Computed values

Task: estimate the HSE06+D3(BJ) result for orthorhombic ordered SnS1.5Se0.5 in Pmn2_1.
Answer: theoretical bandgap 1.6 eV

Q: What does DFT (PBEsol) give for HfTaGaC in P-3m1 (+0.5% biaxial strain in the (11-20) plane)?
A: The electronic DOS in a window of about ±0.2 eV centered on the Fermi energy is 0.280 states/eV per atom, the strain energy is 0.828 meV per atom and the mean in-plane stress σ∥ (positive = tensile) is 1.808 GPa.

Task: estimate the MACE-MPA-0+D3(BJ) (machine-learned potential) result for Ba3HfTiSnO9 in P3m1.
Answer: heat of formation -3.1 eV atom⁻¹

Task: estimate the PET-OMat-S (machine-learned potential) result for tetragonal NiCu4Al5 in P4/mmm.
Answer: shear modulus (VRH average) 27.68 GPa, VRH Young's modulus 77.21 GPa, single-crystal elastic constant C11 144.4 GPa, single-crystal elastic constant C12 121.9 GPa, single-crystal elastic constant C13 121.2 GPa and single-crystal elastic constant C33 119.0 GPa

Task: estimate the r2SCAN meta-GGA result for tetragonal Sr2NiZnN in P4/mmm.
Answer: c-axis resistivity–mean free path product 6.169 10⁻¹⁶ Ω m²

Task: estimate the vdW-DF-cx result for tetragonal ordered Ta1.5Nb0.5Re in P4/mmm.
Answer: V/N 17 A^3/atom

When Y2O3 (Ia-3) is measured, the highest zone-centre phonon is 592 cm⁻¹ (powder, Raman).
Task: estimate the DFT (PBEsol) result for Gd2S3-type Y2O3 (remark: without LO-TO splitting).
Answer: highest Γ-point phonon frequency 587 cm⁻¹

Task: estimate the HSE12 result for rhombohedral HfNbSiN in R3m.
Answer: electronic DOS in a window of about ±0.2 eV centered on the Fermi energy 0.150 states/eV per atom and avg. Fermi velocity vF 4.361 10⁵ m/s